Simulation summary

Task: estimate the GW (G₀W₀@PBE) result for anatase hafnium oxide (at 9 GPa).
Answer: calculated energy gap 6.37 eV
Experiment gives HfO2 (amorphous) at ambient pressure a band gap of 5.7 eV (electron energy loss spectroscopy).

Q: What does PBE+D4 give for monoclinic ordered In₀.₆Al₀.₂Ga₀.₂N (space group Cm, No. 8)?
A: The calculated energy gap is 0.46 eV.

Task: estimate the HSE06 result for Sc<sub>3</sub>C<sub>2</sub>F (space group #164).
Answer: calculated energy gap 1.20 eV

Task: estimate the GW (G₀W₀@PBE) result for rutile tin dioxide (+3% biaxial strain in the (001) plane, other dimensions held).
Answer: calculated energy gap 1.79 eV
In the lab, unstrained SnO2 (P42/mnm) shows a band gap of 3.5 eV (approximate).

Task: estimate the HSE06 result for tetragonal perovskite lead titanate (-2.4% biaxial strain in the (110) plane).
Answer: calculated energy gap 3.06 eV

Task: estimate the HSE06@PBE result for GaInO<sub>3</sub> (space group #148).
Answer: calculated energy gap 3.28 eV
As measured, GaInO3 (β-Ga2O3 type, C2/m) has a band gap of 3.3 eV (approximate).

Q: What does PBE0@PBE give for SnGe<sub>2</sub>S<sub>3</sub> (space group #8)?
A: The calculated energy gap is 1.83 eV.

Task: estimate the PBEsol result for Ca2Mn2N (space group P4/mmm) (+0.5% biaxial strain in the (001) plane).
Answer: calculated energy gap 0.00 eV

Q: What does r2SCAN give for In<sub>4</sub>P<sub>2</sub>AsSb (space group #111)?
A: The calculated energy gap is 0.00 eV.

Q: What does HSE06@PBE give for In2GeSiO7 (space group Cm)?
A: The calculated energy gap is 4.27 eV.

Task: estimate the HSE06@PBE result for a free-standing 2D crystal of WSeTe (-1.2% biaxial strain in its plane).
Answer: calculated energy gap 1.77 eV

Task: estimate the HSE06@PBE result for HgPbS<sub>2</sub> (space group #160) (on the lattice of PbCdS2).
Answer: calculated energy gap 1.49 eV

Q: What does PBEsol give for zinc selenide (ZnSe)?
A: The calculated energy gap is 1.23 eV.
Experimentally, it has a band gap of 2.8 eV (bulk).

Task: estimate the PBE result for YPbPS (space group P4/mmm) (-4.5% biaxial strain in the (001) plane).
Answer: calculated energy gap 0.00 eV

Q: What does RPBE give for rock-salt zirconium nitride?
A: The calculated energy gap is 0.00 eV.
Experiment gives ZrN (Fm-3m) a band gap of 0 eV (a metal, no gap).

Q: What does PBEsol give for CuAlSn (space group I4mm) (on the lattice of CuInSn)?
A: The calculated energy gap is 0.00 eV.

Task: estimate the LAK result for NiPtFe<sub>2</sub> (space group #47) (+1.6% biaxial strain in the (010) plane).
Answer: calculated energy gap 0.00 eV

Q: What does HSE06 give for Ge<sub>2</sub>As<sub>2</sub>Te<sub>5</sub> (space group #164)?
A: The calculated energy gap is 0.53 eV.

Q: What does TPSS give for PbGeSe<sub>3</sub> (space group #160) (on the lattice of PbSiSe3)?
A: The calculated energy gap is 0.00 eV.

Q: What does GW (G₀W₀@PBE) give for gamma-indium monoselenide (space group #160)?
A: The calculated energy gap is 0.89 eV.
Experiment gives InSe (R3m) a band gap of 1.32 eV (rhombohedral, indirect).

Q: What does PBE+D3(BJ) give for B1 strontium selenide (-2.4% uniaxial strain along [001])?
A: The calculated energy gap is 2.07 eV.
Experimentally, unstrained SrSe (NaCl type, Fm-3m) has an optical gap of 3.73 eV (300 K, absorption edge).

Task: estimate the r2SCAN result for V<sub>3</sub>Hf<sub>3</sub>C<sub>4</sub> (space group #156).
Answer: calculated energy gap 0.00 eV

Q: What does PBE give for In<sub>2</sub>CuAg (space group #156)?
A: The calculated energy gap is 0.00 eV.

Task: estimate the HSEsol result for silica (SiO<sub>2</sub>) (space group #180).
Answer: calculated energy gap 7.35 eV
Experimentally, SiO2 (amorphous, fused silica) has a band gap of 9.0 eV (298 K).

Task: estimate the PBEsol result for Al<sub>3</sub>ScC<sub>3</sub> (space group #194) (-1% uniaxial strain along [0001]).
Answer: calculated energy gap 0.00 eV

Task: estimate the LDA result for VTaLiNaO<sub>6</sub> (space group #146).
Answer: calculated energy gap 2.19 eV

Task: estimate the LDA (VWN) result for Mo2Re (space group Fmmm) (+2% biaxial strain in the (001) plane).
Answer: calculated energy gap 0.00 eV
Measurements on unstrained Mo2Re (phase not stated) find a band gap of 0 eV (a metal, no gap).

Q: What does r2SCAN give for Al<sub>3</sub>AgLa (space group #107)?
A: The calculated energy gap is 0.00 eV.

Q: What does GW (G₀W₀@PBE) give for Al4P3As (space group Amm2)?
A: The calculated energy gap is 2.05 eV.

Task: estimate the vdW-DF-cx result for HfTiCl8 (space group P2).
Answer: calculated energy gap 2.35 eV

Q: What does LDA give for Y2ZrNb (space group Pmm2)?
A: The calculated energy gap is 0.00 eV.

Task: estimate the PW91 result for Cu<sub>2</sub>CaSrO<sub>4</sub> (space group #139) (+0.5% biaxial strain in the (001) plane).
Answer: calculated energy gap 0.00 eV